r²SCAN run on HfTaC₂(112̄0) slab in #166, film 9.6 angstroms in thickness finished: mean nearest-neighbour (NN) spacing = 2.165 Å, vertical distance between the film's topmost and bottommost nuclei = 7.939 Å, minimum distance between any two atoms = 2.078 Å
GGA-PBEsol run on SiGeN₂O in #4 finished: volume = 13 A^3/atom
r2SCAN+rVV10 run on BN in P-6m2, sheet, 3 layers finished: CBM effective mass = 0.49 m_0
r2SCAN+rVV10 run on Nb₂Cr₂CN(010) slab in #11, film 6.1 angstroms in thickness (remark: doubtful: a missing or small moment may come from starting with too little spin, or none) finished: vacuum work function = 3.9 eV
r2SCAN+rVV10 run on CdI2-type palladium ditelluride(101̄0) slab, film 10.5 angstroms in thickness (remark: doubtful: it includes the strain energy of another functional's geometry) finished: γ_surf = 0.5 J m⁻²
PBE+D3(BJ) run on CaH4CdO4 in P2/m finished: bulk elastic modulus = 44 GPa
GGA-PBEsol run on marshite (cuprous iodide) finished: lattice parameter a = 5.943 Å, mass density = 6.027 g/cm3, mean nearest-neighbour (NN) spacing = 2.573 Å, I–neighbour distance averaged over the 4 closest atoms = 2.573 Å; vs experiment: a = 6.088 Å, density 5.68 g/cm³ (marshite, measured specific gravity)
GGA-PBE run on Li2ZrTeO6 in R3, Pb substituting for Li (site 2 of 2), 12.5% Pb finished: lattice parameter a = 5.384 Å, lattice parameter c = 14.04 Å, average nearest-neighbor distance at the 3-coordinate dopant site = 2.371 Å, change in cell volume per atom = 6.369 %
GGA-PBE run on Zr3CN in R-3, neutral C-on-N antisite, 30-atom cell finished: mean density of states in a window of roughly ±0.4 eV centred on E_F = 0.620 states/eV per atom
GGA-PBEsol run on β-elemental mercury(001) slab, film 13.3 angstroms in thickness finished: vacuum work function = 4.5 eV; vs experiment: Hg (solid, R-3m): work function 4.46 eV (polycrystal, 173 K, photoemission)
HSE06@PBE run on In₄Te₂SeS in #6, free-standing 2D crystal, 1 monolayer finished: conduction band minimum below the vacuum level = 4.0 eV
HSE06@PBE run on Mg₃Hg₃SeS₅ in #8 finished: calculated bandgap = 1.6 eV
HSE run on In₆Se₃TeS₂ in #8 finished: calculated bandgap = 1.2 eV
MACE-MPA-0 (machine-learned potential) run on SnGeO₄ in #31, V_O⁰ (next to 2 Ge and 1 Sn), 24-atom cell, μ_i = μ_i(pure element) finished: defect formation energy = 4.3 eV
HSE run on GeSb₂Se₂Te₂ in #160, free-standing 2D crystal, 1 monolayer finished: calculated smallest direct gap = 0.813 eV
GGA-PBE run on Ta₂NbSi₆(001) slab in #21, film 19.7 angstroms in thickness finished: vacuum work function = 4.2 eV
GGA-PBE run on indium metal, (0001) thin film, approximately 14 Å thick (remark: doubtful) finished: distance between the outermost atomic planes = 11.00 Å
r²SCAN run on TiSn₃S₄Te₄ in #160 finished: mean density of states in a window of roughly ±0.4 eV centred on E_F = 0.341 states/eV per atom
HSE06@PBE run on MgZn₃O₄ in #215 finished: calculated widest gap in the density of states around E_F = 2.985 eV, calculated highest occupied to lowest unoccupied eigenvalue gap = 2.985 eV; vs experiment: MgZn3O4 (alloy, P63mc): band gap 3.83 eV (film, optical absorption)
GGA-PBE run on TiHfNbC₃ in #156, Cᵢ⁰, 24 atoms per supercell finished: mean density of states in a window of roughly ±0.4 eV centred on E_F = 0.278 states/eV per atom
HSE run on MgCdZn2S4 in P3m1 finished: calculated smallest direct gap = 3.053 eV
GGA-PBEsol run on In₂Al₃P₂As₃(112̄0) slab in #160, film 4.1 angstroms in thickness finished: conduction band minimum below the vacuum level = 3.7 eV
GGA-PBE run on AgIn₂(101̄1) slab in #164, film 10.7 angstroms in thickness finished: mean density of states in a window of roughly ±0.2 eV centred on E_F = 0.417 states/eV per atom
GGA-PBEsol run on FeAlF₅(100) slab in #71, film 9.0 angstroms in thickness finished: conduction band minimum below the vacuum level = 4.4 eV
vdW-DF-cx run on HfVTe₄ in #10, Fe_V, site fraction 1/4 (remark: doubtful: it includes the strain energy of another functional's geometry) finished: energy of substitution = 1.4 eV
LDA run on NbNiAl₂(100) slab in #119, film 5.7 angstroms in thickness finished: vacuum work function = 4.1 eV
LDA run on B4P3N in P-43m finished: CBM effective mass = 0.45 m_0
GGA-PBEsol run on ferrite (elemental iron), (111) surface plane, film 6.6 angstroms in thickness finished: mean density of states in a window of roughly ±0.2 eV centred on E_F = 1.139 states/eV per atom, degree of spin polarisation around E_F = -25.30 %, maximum local spin moment = 2.883 μB
GGA-PBEsol run on ZnGaAl(0001) slab in #166, film 20.6 angstroms in thickness finished: vacuum work function = 4.2 eV
GGA-PBEsol run on In2GaPAs2 in Imm2 finished: lowest q = 0 optical phonon frequency ν_opt (minus sign if imaginary) = 48.33 1/cm
GGA-PBEsol run on Cd₃HgSe₂Te₂ in #156, V_Te⁰ (next to 1 Cd and 3 Hg), 32-atom cell, μ_i = μ_i(pure element) finished: defect formation energy = 1.8 eV
GGA-PBEsol run on anti-CdCl2-type yttrium hypocarbide finished: mean density of states in a window of roughly ±0.2 eV centred on E_F = 0.915 states/eV per atom, mean magnitude of the group velocity on the Fermi surface = 2.229 10⁵ m/s